Within HSE06, RbNaCdTe2 [I-4m2] is found to have a calculated smallest direct gap of 1.848 eV. Within HSE12, ordered MgSe0.5Te0.5 [R3m] (ε_biax = -3.6% in the (0001) plane) is found to have a calculated smallest direct gap of 2.703 eV, an energy relative to the unstrained cell of 19.96 meV/atom and a mean in-plane stress, positive in tension of -3.075 GPa. Within DD-r2SCANH, Ba2SnPbO6 [C2/m] (ε = +2% along [100], all other strain components zero) is found to have a calculated smallest direct gap of 1.682 eV. Cd2Zn2SSe3 [P3m1] was studied in HSE06, where its calculated smallest direct gap equals 1.854 eV. B2NP [P3m1] (+3% biaxial strain in the (11-20) plane, other dimensions held) was studied in HSE06, where its calculated smallest direct gap equals 1.455 eV. MoN2 [P-6m2] (ε_biax = +0.75% in the (0001) plane) was studied in M11, where its calculated smallest direct gap equals 5.751 eV. Within WC, InAl3Sb4 [P-43m] (at 2 GPa) is found to have a calculated smallest direct gap of 0.894 eV. Within evGW0@PBEsol, KSnP [R3m] is found to have a calculated smallest direct gap of 1.500 eV. ordered PbSe0.2Te0.8 [C2/m] (ε_biax = +1% in the (010) plane) was studied in HSE06, where its calculated smallest direct gap equals 1.109 eV, its energy relative to the unstrained cell equals 1.700 meV/atom and its mean in-plane stress, positive in tension equals 0.809 GPa. As measured, unstrained GeO2 (hexagonal, quartz type, P3121) has a band gap of 6.6 eV. Within HSE12s, α-quartz GeO2 (under uniaxial strain of -0.8% in the [1-100] direction) is found to have a calculated smallest direct gap of 5.949 eV. Within PBEsol0, Na2Ga2S2TeSe [Pm] (on the lattice of In2Ga2S2TeSe) is found to have a calculated smallest direct gap of 2.406 eV. MgCdS2 [R3m] was studied in WC, where its calculated smallest direct gap equals 1.757 eV. Within r2SCAN, Na2TaBiO6 [R3] is found to have a calculated smallest direct gap of 2.130 eV. HfSeH2 [R3m] was studied in PBEsol0, where its calculated smallest direct gap equals 1.826 eV. As measured, unstrained MgO (Fm-3m) has a band gap of 7.8 eV. MgO (under uniaxial strain of +1% in the [111] direction) was studied in PBEsol, where its calculated smallest direct gap equals 4.536 eV. Within HSE06, MgCd2P2 [P-3m1] is found to have a calculated smallest direct gap of 1.241 eV.